Calculated properties

| Crystal | Space group | Case | measured | Theory | Result |
|---|---|---|---|---|---|
| TlCd(NO2)3 | R3 | - | volume = 14.07 Å³/atom (diffraction) | DFT-r2SCAN | V/N 14 A^3/atom |
| RbGaZrF6 | Cmcm | - | - | DFT-r2SCAN | ΔE_f -3.3 eV per atom |
| LiAgTa2O6 | I4/mmm | - | - | DFT-r2SCAN | ΔE_f -2.6 eV per atom |
| RbLuF4 | P-3m1 | - | - | DFT-HSE06 | net magnetic moment μ 0.0 Bohr magnetons per atom |
| Cs2NaAlAs2 | Ibam | - | - | DFT-PBE | V/N 33 A^3/atom |
| strontium oxide | P6_3/mmc | temperature: 300 | SrO (Fm-3m): volume = 17.19 Å³/atom (298 K, diffraction) | self-consistent phonons (a learned potential corrected by PBEsol, on DFT's structure as the potential relaxed it when warm) | static frequency of the softest superlattice mode at 300 K from SCPH using an interatomic potential corrected to PBEsol 37 cm⁻¹; static frequency ω of the lowest-lying unit-cell-doubling phonon at T = 300 K by SCPH on a PBEsol-corrected potential 37 cm⁻¹; static frequency ω of the lowest-lying q = 0 optical phonon at T = 300 K by SCPH on a PBEsol-corrected potential 64 cm⁻¹; σ^A (300 K, SCPH, PBEsol-corrected MLIP) 0.23; average atomic volume at 300 K calculated within SCPH on a PBEsol-corrected potential 16.93 A^3/atom; vibrational free energy at 300 K (SCPH, PBEsol-corrected ML potential) 0.9 meV/atom |
| cubic cadmium sulphide | F-43m | start: r²SCAN | band gap = 2.42 eV (sphalerite, 298 K) | G0W0 from r2SCAN | minimum direct gap from r²SCAN-based G₀W₀ 2.40 eV; energy of the minimum direct gap above E_g in r²SCAN-based G₀W₀ 0.00 eV |
| NiCoO(PO4) | C2/c | - | - | DFT-r2SCAN | largest local moment 2.80 Bohr magnetons; volume magnetization μ_0M 0.00 T; ferromagnetic stabilization energy relative to the lowest competing magnetic order -23 meV per magnetic atom |
| Tl3HgTeO5 | P-1 | - | - | r2SCAN+rVV10 | net magnetic moment μ 0.0 Bohr magnetons per atom |
| ThNTe2 | Cmcm | - | - | rev-vdW-DF2 | V/N 26 A^3/atom |
| CuNiMnO4 | Imma | - | - | DFT-r2SCAN | crystal density 5.77 g/cm3; cohesive energy (E_coh) 4.73 eV per atom; total density of states (TDOS) at E_F 0.28 per eV per atom |
| potassium uranate | I4/mmm | - | - | r2SCAN+rVV10 | bulk modulus K 71 GPa |
| LaAc3Fe4O12 | Pm | - | - | PBE+U | V/N 13 A^3/atom |
| Cs2KAs | F-43m | - | - | DFT-r2SCAN | computed E_g 1.3 eV |
| BaMgTiO4 | Cc | - | - | DFT-PBE | ΔE_f -2.9 eV per atom |
| Ca6WMoO12 | R3 | - | - | DFT-HSE06 | computed E_g 4.2 eV |
| ScMn2Sn | Fm-3m | - | - | DFT-r2SCAN | crystal density 6.44 g/cm3; cohesive energy (E_coh) 3.61 eV per atom; total density of states (TDOS) at E_F 0.539 per eV per atom |
| FeGaO2F2 | I4_1md | - | - | a study of an altermagnet's splitting in HSE06 (with r2SCAN+U's k-mesh correction) | average altermagnetic splitting ⟨ΔE⟩ from HSE06 0.117 eV |
| LaSeBr | Pbca | - | - | r2SCAN+rVV10 | net magnetic moment μ 0.0 Bohr magnetons per atom |
| CsVSe2 | P-1 | - | - | r2SCAN+rVV10 | ΔE_f -1.2 eV per atom |
| CsZnCoF6 | Imma | - | - | r2SCAN+U | largest local moment 3.13 Bohr magnetons; volume magnetization μ_0M 0.00 T; ferromagnetic stabilization energy relative to the lowest competing magnetic order -30 meV per magnetic atom |
| cesium hafnium chloride | Fm-3m | - | optical gap = 5.6 eV (powder, photoluminescence excitation maximum of the intrinsic 375 nm emission) | DFT-PBE | computed smallest direct gap 4.24 eV |
| Cs2MgH4 | I4/mmm | - | - | DFT-PBE | crystal density 3.46 g/cm3; E_compound − E_competing phases 6 meV/atom; cohesive energy (E_coh) 1.94 eV per atom |
| Na2Ti3Cl8 | R-3m | - | - | DFT-PBE | ΔE_f -1.5 eV per atom |
| tetragonal potassium chromium trifluoride | - | - | - | DFT-r2SCAN | computed smallest direct gap 1.50 eV |
| SrBiSe2F | P4/nmm | - | - | r2SCAN+rVV10 | crystal density 6.32 g/cm3; E_compound − E_competing phases 7 meV/atom; cohesive energy (E_coh) 4.13 eV per atom |
| EuSn | Cmcm | - | - | DFT-r2SCAN | bulk modulus K 40 GPa |
| MnNi2 | Fd-3m | - | - | DFT-PBE | ΔE_f 0.0 eV per atom |
| Lu3Pt5Al6 | Immm | compare: mixture | - | DFT-PBE | DFT-PBE atomic volume 17.51 A^3/atom; formation energy (DFT-PBE) -1.094 eV per atom |
| half-Heusler titanium nickel tin | F-43m | - | - | DFT-PBE | ΔE_f -0.5 eV per atom |
| Li9Fe5O14 | P-1 | - | - | r2SCAN+U | computed E_g 0.3 eV |
| Eu2CoRhN2 | Pmmm | - | - | DFT-r2SCAN | ΔE_f -0.8 eV per atom |